First-principles data

| Crystal | Symmetry | Case | experimental value | Theory | Remark | Result |
|---|---|---|---|---|---|---|
| In5P2As3 | F222 | Sn substituting for As (site 2 of 2), 1 in 9 | - | r²SCAN | - | unit-cell edge length a 6.025 Å; unit cell dimension b 6.030 Å; unit cell dimension c 30.62 Å; average of the 4 shortest interatomic distances from the doping site 2.759 Å; relative change in volume per atom 1.611 % |
| ordered In₀.₈Ga₀.₂As₀.₈Sb₀.₂ | No. 119 | - | - | r²SCAN | - | unit-cell edge length a 4.328 Å; unit cell dimension c 30.52 Å; D_calc 5.522 g/cm³; mean nearest-neighbor separation 2.624 Å; min. internuclear distance 2.527 Å |
| Au₉CuIn₂ | No. 123 | Ag-on-Au substitution (site 4 of 4), 1 in 18 | - | r²SCAN | - | unit-cell edge length a 4.127 Å; unit cell dimension c 12.42 Å; average of the 12 shortest interatomic distances from the doping site 2.903 Å; relative change in volume per atom -0.017 % |
| Ba₂AuO₂Br | No. 166 | S-on-Br substitution, 1 in 4 | - | r²SCAN | - | unit-cell edge length a 4.349 Å; unit cell dimension c 29.50 Å; average of the 18 shortest interatomic distances from the doping site 3.833 Å; relative change in volume per atom -0.952 % |
| FeCoSi | No. 189 | Ni-on-Co substitution, 1 in 9 | - | r²SCAN | - | unit-cell edge length a 5.915 Å; unit cell dimension c 3.379 Å; average of the 4 shortest interatomic distances from the doping site 2.272 Å; relative change in volume per atom -0.012 % |
| ordered In₀.₇₅Al₀.₂₅As₀.₂₅Sb₀.₇₅ | No. 38 | Ge-on-As substitution, 1 in 4 | - | r²SCAN | - | unit-cell edge length a 4.491 Å; unit cell dimension b 8.923 Å; unit cell dimension c 12.77 Å; average of the 4 shortest interatomic distances from the doping site 2.637 Å; relative change in volume per atom 0.056 % |
| ScCoP | No. 157 | - | - | r²SCAN | - | unit-cell edge length a 6.315 Å; unit cell dimension c 3.621 Å |
| hexagonal Nb₅Si₃ | - | Sb-on-Nb substitution (8-fold site), 1 in 20 | - | r²SCAN | - | unit-cell edge length a 7.583 Å; unit cell dimension c 5.259 Å; average of the 8 shortest interatomic distances from the doping site 2.742 Å; relative change in volume per atom 0.849 % |
| ordered Sn₀.₁₂₅Ge₀.₄₃₇₅Si₀.₄₃₇₅ | No. 6 | Sb-on-Sn substitution (next to 3 Ge and 1 Si), 1 in 4 | - | r²SCAN | - | unit-cell edge length a 6.977 Å; unit cell dimension b 4.002 Å; unit cell dimension c 13.16 Å; average of the 4 shortest interatomic distances from the doping site 2.633 Å; relative change in volume per atom 0.370 % |
| Zr₁₀Ga₃Bi₃ | No. 189 | Ta-on-Zr substitution (next to 3 Bi, 3 Ga and 2 Zr), 10% Ta | - | r²SCAN | - | unit-cell edge length a 8.364 Å; unit cell dimension c 5.715 Å; average of the 8 shortest interatomic distances from the doping site 2.905 Å; relative change in volume per atom -1.782 % |
| SrPd2Si2 | I4/mmm | - | a = 4.31 Å | r²SCAN | - | unit-cell edge length a 4.308 Å; unit cell dimension c 9.979 Å; D_calc 6.396 g/cm³; mean nearest-neighbor separation 2.643 Å; min. internuclear distance 2.479 Å |
| YGa₄Al | No. 51 | Cd-on-Al substitution, 1 in 4 | - | r²SCAN | doubtful | unit-cell edge length a 6.141 Å; unit cell dimension b 4.136 Å |
| SnGe₂Si₄ | No. 1 | - | - | r²SCAN | - | unit-cell edge length a 3.980 Å; unit cell dimension b 6.925 Å; unit cell dimension c 12.04 Å |
| Li2CdGeO4 | Pmn21 | Ga substituting for Ge, 1 in 4 | - | r²SCAN | - | unit-cell edge length a 6.719 Å; unit cell dimension b 5.447 Å; unit cell dimension c 5.097 Å; average of the 4 shortest interatomic distances from the doping site 1.849 Å; relative change in volume per atom 0.176 % |
| LaGe₅ | No. 71 | Sn-on-Ge substitution (10-fold site), 1 in 20 | - | r²SCAN | - | unit-cell edge length a 4.009 Å; unit cell dimension b 6.356 Å; unit cell dimension c 10.14 Å; average of the 10 shortest interatomic distances from the doping site 3.053 Å; relative change in volume per atom 1.679 % |
| Cu2ZnSnS4 | P-42c | In substituting for Sn, 1 in 4 | - | r²SCAN | - | unit-cell edge length a 5.399 Å; unit cell dimension c 10.88 Å; average of the 4 shortest interatomic distances from the doping site 2.469 Å; relative change in volume per atom -0.038 % |
| ordered HfS₀.₅Se₁.₅ | No. 156 | vanadium-on-Hf substitution (next to 3 S and 3 Se), 1 in 8 | - | r2SCAN+D3(BJ) | - | unit-cell edge length a 3.681 Å; unit cell dimension c 12.18 Å; average of the 6 shortest interatomic distances from the doping site 2.517 Å; relative change in volume per atom -2.363 % |
| ordered In₀.₂₅Al₀.₇₅Te | No. 186 | Ga-on-Al substitution (site 2 of 3), 1 in 18 | - | r2SCAN+D3(BJ) | - | unit-cell edge length a 4.130 Å; unit cell dimension c 34.96 Å; average of the 4 shortest interatomic distances from the doping site 2.651 Å; relative change in volume per atom -0.154 % |
| RuCoNi₂Si₈ | No. 139 | - | - | r²SCAN | - | unit-cell edge length a 5.429 Å; unit cell dimension c 10.82 Å |
| Sr₂Ta₂O₇ | No. 63 | - | a = 3.938, b = 27.199, c = 5.693 Å (on the paper's own axes) | r²SCAN | - | unit-cell edge length a 3.964 Å; unit cell dimension b 27.37 Å; unit cell dimension c 5.713 Å; D_calc 6.956 g/cm³; mean nearest-neighbor separation 2.046 Å; mean nearest-neighbour (NN) distance of tantalum for a coordination number of 6 2.000 Å |
| ordered Sc₀.₄In₀.₆N | No. 160 | - | - | HSE06 | - | unit-cell edge length a 3.499 Å; unit cell dimension c 42.46 Å; D_calc 5.582 g/cm³; mean nearest-neighbor separation 2.118 Å; min. internuclear distance 2.084 Å |
| CsSrCl₃ | No. 127 | Br-on-Cl substitution (2-fold site), 1 in 18 | - | HSE06 | - | unit-cell edge length a 7.898 Å; unit cell dimension c 5.821 Å; average of the 2 shortest interatomic distances from the doping site 3.016 Å; relative change in volume per atom 0.670 % |
| ordered ZnS₀.₂₅Se₀.₇₅ | No. 115 | Cu-on-Zn substitution (next to 4 Se), 1 in 16 | - | r²SCAN | - | unit-cell edge length a 3.931 Å; unit cell dimension c 11.26 Å; average of the 4 shortest interatomic distances from the doping site 2.399 Å; relative change in volume per atom -0.707 % |
| monoclinic WP₂ | - | Cl-on-P substitution (8-fold site), 12.5% Cl | - | r²SCAN | - | unit-cell edge length a 8.425 Å; unit cell dimension b 3.241 Å; unit cell dimension c 7.580 Å; average of the 8 shortest interatomic distances from the doping site 2.791 Å; relative change in volume per atom 2.642 % |